Calculated properties

Compound  Symmetry  System  Method  Remark  Calculated band gap Eg [eV]  observed
BaCaZn  P4/nmm  -  HSE12s  -  0.0  -
NbNi2  I4/mmm  (001) surface, 11.7 Å film  MS1  -  0.0  -
RhGaSb  F-43m  -  GGA-PBEsol  -  0.0  -
Cl4Cs2Yb  I4/mmm  (100) slab, 10.6 Å thick film  HSE06  doubtful  2.7  -
S6TiZr2  C2/m  2D sheet, 2L  HSE06+D3  -  1.5  -
CaCo2Si2  -  (100) thin film, about 10 Å thick, with zinc in place of the outermost cobalt  HISS  -  0.0  -
fergusonite LaNbO4  -  (110) slab, 9.8 Å thick film  r²SCAN  -  4.3  bulk LaNbO4 (monoclinic fergusonite, C2/c): band gap 4.35 eV (powder, UV-vis diffuse reflectance)
AuKS2  P4/mbm  -  SCAN  -  1.4  -
pyrite N2Pd  -  (110) slab, 3.4 Å thick film  HSE03  doubtful: the gap is so narrow that the bands may be crossed or inverted  0.1  -
TaWCN  P-6m2  (11-20) surface, 4.4 Å film  GGA-PBEsol  -  0.0  -
NiRu4Y5  P4/mmm  (101) slab, 13.2 Å thick film  GGA-PBEsol  -  0.0  -
Au3AgSn2  Cmcm  (100) surface, 12.0 Å film  r2SCAN+SOC  -  0.0  -
Ru2Si4Zr3  C2/m  -  HSE06  -  0.0  -
Ni3Si4  R-3m  (11-20) slab, 5.4 Å thick film  HSE06  -  0.0  -
Nb2WS5Se  Cm  sheet, 2 layers  HSE06+D3(BJ)  -  0.0  -
Pt2SnSr2  C2/c  (010) slab, 8.9 Å thick film  rev-vdW-DF2  -  0.0  -
Li2GeSO2  Cc  -  SG4  -  1.3  -
AlIn2NP2  Imm2  (010) slab, 5.9 Å thick film  HISS  -  0.6  -
NiZn4Zr5  P4/mmm  (101) slab, 9.6 Å thick film  r²SCAN  -  0.0  -
Ti2VFe  P4/mmm  (110) surface, 4.1 Å film  HSE06  -  0.0  -
CuTeY2  Cmcm  (100) slab, 8.1 Å thick film  GGA-PBEsol  -  0.0  -
Li6Ni  C2/m  -  r²SCAN  -  0.0  -
Rh2CoAl  Fm-3m  -  GGA-PBEsol  -  0.0  -
ordered Sn0.25Ge0.75  Imm2  (110) slab, H-terminated 11.9 Å slab  r²SCAN  -  0.7  -
Sc3SeTe  P2_1/m  -  HSE06  -  0.0  -
Ga3Hf4V  I4/mcm  -  HSEsol  -  0.0  -
Ir2Rh  I4/mmm  (100) slab, 4.0 Å thick film  LDA  -  0.0  -
InNi6V  P4/mmm  -  GGA-PBEsol  -  0.0  -
AgInMg2S4  Fmm2  -  evGW0@r2SCAN  -  3.2  -
GeNi3Se4  I-42m  (100) slab, 10.7 Å thick film  HSE06  -  0.0  -
Pd2Si  P4/nmm  (100) surface, 9.3 Å film  r2SCAN+rVV10  -  0.0  bulk Pd2Si (P-62m): band gap 0 eV (a metal, no gap)
ZrS3  P21/m  sheet, 1 layer  HSE06@PBE  -  2.2  bulk ZrS3 (ZrSe3 type, P21/m): optical gap 2.2 eV (optical absorption)